Computed values

Q: What does WC give for SrCaSn4 (space group P2/m)?
A: The wavenumber of the lowest-lying optical phonon at the Brillouin zone centre (negative if imaginary) is 19.86 cm-1.

Q: What does OFR2 give for rhombohedral CoAg6 (space group R-3m)?
A: The mean density of states in a window of roughly ±0.2 eV centred on EF is 0.774 states/eV per atom, the spin polarization near EF is -62.72 % and the maximum site-projected spin moment is 1.815 Bohr magnetons.

Q: What does PBEsol give for orthorhombic silver gallium selenide (space group Ama2)?
A: The average volume per atom is 25 A^3/atom.
As measured, AgGaSe2 (I-42d) has a volume of 24.42 Å³/atom (diffraction).

Q: What does MACE-MPA-0 (machine-learned potential) give for trigonal Pb4Sn2SeTe5 (space group P3m1)?
A: The wavenumber of the lowest-lying optical phonon at the Brillouin zone centre (negative if imaginary) is 21.96 cm-1.

Task: estimate the revM11 result for monoclinic C2H6Mg (space group P2_1/c).
Answer: calculated lowest direct bandgap 8.893 eV

Q: What does GAM give for rhombohedral GaSb2Se (space group R3m) (sheared by +1.8% between the [0001] and [11-20] axes)?
A: The mean density of states in a window of roughly ±0.2 eV centred on EF is 0.411 states/eV per atom and the average electron speed at the Fermi level is 5.320 10⁵ m/s.

Task: estimate the LDA result for tetragonal AgCd2AlSe4 (space group I-42m).
Answer: electron effective mass 0.09 m_0

Task: estimate the PET-OMat-S (machine-learned potential) result for hexagonal Ti3Ir3Ge2Si (space group P-62m).
Answer: Voigt–Reuss–Hill shear modulus 80.45 GPa, Young's modulus (Voigt–Reuss–Hill average) 212.2 GPa, elastic stiffness coefficient c11 327.4 GPa, elastic stiffness coefficient c12 141.5 GPa, elastic stiffness coefficient c13 143.5 GPa and elastic stiffness coefficient c33 257.3 GPa

Task: estimate the PBEsol result for rock-salt indium nitride (space group Fm-3m) (cell parameters taken from HfN).
Answer: Voigt–Reuss–Hill shear modulus 140.8 GPa, Young's modulus (Voigt–Reuss–Hill average) 362.7 GPa, elastic stiffness coefficient c11 481.9 GPa, elastic stiffness coefficient c12 187.7 GPa and elastic stiffness coefficient c44 136.7 GPa

Task: estimate the PET-OMAD-S+D3(BJ) (machine-learned potential) result for monoclinic C2H9N11O8 (space group C2/c) (at 2 GPa).
Answer: average volume per atom 8 A^3/atom
Experiment gives C2H9N11O8 (C2/c) at ambient pressure a volume of 9.38 Å³/atom (250 K, diffraction).

Task: estimate the PBEsol result for hexagonal zirconium monophosphide (space group P6_3/mmc).
Answer: wavenumber of the lowest-lying optical phonon at the Brillouin zone centre (negative if imaginary) 158.4 cm-1

Q: What does PBEsol give for tetragonal Co5Al4 (space group I4/mmm)?
A: The net magnetic moment μ is 0.3 μ_B/atom.

Task: estimate the PBEsol+DMFT result for monoclinic WPt2Ni2 (space group C2/m).
Answer: largest screened d-shell local moment in the paramagnetic phase 0.101 Bohr magnetons, maximum short-time (τ = 0) d-shell moment 1.035 Bohr magnetons and quasiparticle mass renormalization 1.244

Q: What does AM05 give for tetragonal Au4MnTe4 (space group I-42m)?
A: The average volume per atom is 27 A^3/atom.

Task: estimate the r2SCAN result for tetragonal U2RhC2 (space group I4/mmm) (remark: doubtful).
Answer: enthalpy of formation -0.5 eV per atom

Q: What does PBEsol give for VRh (space group P4/mmm)?
A: The enthalpy of formation is -0.4 eV per atom.

Q: What does r2SCAN give for In3Te2 (space group R-3m) (at 3 GPa)?
A: The average volume per atom is 29 A^3/atom.

Q: What does optB86b-vdW give for orthorhombic PuRu2Si2 (space group Fmmm) (remark: not the ground state)?
A: The mean density of states in a window of roughly ±0.4 eV centred on EF is 1.674 states/eV per atom and the maximum site-projected spin moment is 4.870 Bohr magnetons.

Task: estimate the MACE-MPA-0 (machine-learned potential) result for monoclinic FePb2SeTe2 (space group C2/m) (remark: without LO-TO splitting).
Answer: maximum zone-center phonon frequency (no LO-TO splitting) 169 cm-1

Q: What does HISS+SOC give for triclinic PdPt3Si4 (space group P-1) (uniaxially strained by -4.5% along [100])?
A: The mean density of states in a window of roughly ±0.4 eV centred on EF is 0.197 states/eV per atom.

Q: What does PBEsol give for tetragonal Ga5N4P (space group I-4m2) (+1% biaxial strain in (001), no Poisson relaxation)?
A: The mean density of states in a window of roughly ±0.2 eV centred on EF is 0.051 states/eV per atom, the elastic strain energy is 2.603 meV per atom and the mean in-plane stress σ∥ (positive = tensile) is 3.350 GPa.

Task: estimate the PET-OMat-S (machine-learned potential) result for ErP (space group Fm-3m) (+1.2% biaxial strain in the (110) plane) (remark: not the ground state).
Answer: average volume per atom 22 A^3/atom

Task: estimate the PBEsol result for Gd2S3-type yttrium oxide (+1.6% biaxial strain in (001), no Poisson relaxation) (remark: doubtful).
Answer: directionally averaged hole effective mass (harmonic mean) 1.285 m_0

Q: What does r2SCAN give for UCo2Si2 (space group Fmmm) (+3% biaxial strain in the (001) plane) (remark: doubtful)?
A: The average volume per atom is 15 A^3/atom.

Task: estimate the PET-OMat-S (machine-learned potential) result for Hf4MoSi3C8 (space group P3m1).
Answer: elastic stiffness coefficient c44 7.46 GPa and ν (Hill average) 0.408

Q: What does r2SCAN give for KAlTe2 (space group I4/mcm)?
A: The density is 4.071 g cm⁻³, the avg. NN distance rNN is 2.859 angstrom, the unit-cell parameter a is 8.673 angstrom, the c lattice constant is 6.968 angstrom and the minimum distance from Al to any other atom is 2.651 angstrom.

Task: estimate the r2SCAN result for cubic Ti2Ni6B (space group Fm-3m).
Answer: density 7.605 g cm⁻³, avg. NN distance rNN 2.089 angstrom, unit-cell parameter a 7.372 angstrom and mean radius of the first coordination shell around the nickel site 1.940 angstrom

Q: What does r2SCAN give for trigonal CoNi3Pd2 (space group P3m1) (cell parameters taken from CoNi3Cu2)?
A: The net magnetic moment μ is 0.7 μ_B/atom.

Q: What does r2SCAN give for tetragonal CrNbCN (space group P4/mmm)?
A: The net magnetic moment μ is 0.0 μ_B/atom.

Task: estimate the r2SCAN result for tetragonal Lu2Mn2O3Se2 (space group I4/mmm) (cell parameters taken from Lu2Fe2O3Se2).
Answer: mean density of states in a window of roughly ±0.2 eV centred on EF 0.179 states/eV per atom, spin polarization near EF 54.73 % and maximum site-projected spin moment 4.302 Bohr magnetons

Q: What does r2SCAN give for orthorhombic K2CdSiTe4 (space group Fmm2) (ε_biax = +0.75% in the (010) plane) (remark: doubtful)?
A: The electron effective mass is 0.60 m_0.

Q: What does HSE06 give for Ba2ZnSeO6 (space group Fm-3m) (remark: doubtful: it includes the strain energy of another functional's geometry)?
A: The enthalpy of formation is -1.8 eV per atom.